DFT results

KAuSe$_2$ (P4/mbm, #127), -3% (100) biaxial strain, out-of-plane dimension fixed by hybrid DFT (HSE06) (remark: without LO-TO splitting) -> maximum zone-center phonon frequency (no LO-TO splitting) 242 1/cm [measured: unstrained KAuSe2 (P4/mbm): highest zone-centre phonon 231 cm⁻¹ (far-infrared absorption)]
SrPt$_3$Tl$_2$ (P6/mmm, #191) by rSCAN -> electronic density of states near the Fermi level (within about 0.2 eV) 0.271 states/eV per atom
ScCoSi (P4/nmm, #129), using the LuCoSi cell parameters by PBEsol+SOC -> electronic density of states near the Fermi level (within about 0.2 eV) 0.727 states/eV per atom
SrMgCu$_2$Si$_2$ (P$\bar{3}$m1, #164) by DFT (r2SCAN) -> ρ × λ parallel to the c axis 17.67 10⁻¹⁶ Ω m²
Na2AcYS4 (P2/m) by DFT (r2SCAN) (remark: without LO-TO splitting) -> maximum zone-center phonon frequency (no LO-TO splitting) 275 1/cm
Cu$_3$ScAl$_2$O$_6$ (C2/m, #12) by PET-OMAD-S (machine-learned potential) -> bulk modulus B$_0$ 165 GPa
titanium digermanide (TiGe$_2$) (P6$_2$22, #180) by hybrid DFT (HSE06) -> calculated bandgap 0.00 eV [measured: TiGe2 (Fddd): band gap 0 eV (metallic, no gap)]
BeHg$_3$S$_2$Se$_2$ (Fmm2, #42), -1% isotropic strain within the (001) plane by hybrid DFT (HSE06) -> calculated bandgap 1.02 eV
Sn$_2$As$_2$Te$_5$ (P$\bar{3}$m1, #164) by rVV10 -> Hill shear modulus 24.57 GPa, Hill Young's modulus E$_H$ 61.07 GPa, single-crystal elastic constant C11 79.70 GPa, single-crystal elastic constant C12 20.57 GPa, single-crystal elastic constant C13 28.12 GPa
YInSe2 (R3m) by DFT (PBEsol) -> Hill shear modulus 21.15 GPa, Hill Young's modulus E$_H$ 54.22 GPa, single-crystal elastic constant C11 66.42 GPa, single-crystal elastic constant C12 23.99 GPa, single-crystal elastic constant C13 27.85 GPa
AlB2-type hafnium diboride (P6/mmm, #191) by DFT (PBEsol) -> ΔH$_f$ -1.08 eV per atom [measured: formation enthalpy -80 kcal/mol (298 K)]
Ti2V2NiZn (I-4m2) by HSEsol -> atomic volume 13.6 A^3/atom
FeNi2Te4 (C2/m) by DFT (r2SCAN) -> unit-cell parameter a 12.48 Å, unit-cell parameter b 3.898 Å, cell length c 6.635 Å, theoretical density 8.130 g/cm^3, average nearest-neighbor distance 2.560 Å, β (conventional cell) 120.1 degrees
Nb$_2$Mo$_3$ (C2/m, #12) by DFT (PBEsol) -> atomic volume 16.1 A^3/atom
PdAuIn$_2$ (P4/mmm, #123), under an applied pressure of 5 GPa by hybrid DFT (HSE06) -> calculated bandgap 0.00 eV
Zr2CuHg (P4/mmm) by DFT (PBEsol) -> ΔH$_f$ -0.20 eV per atom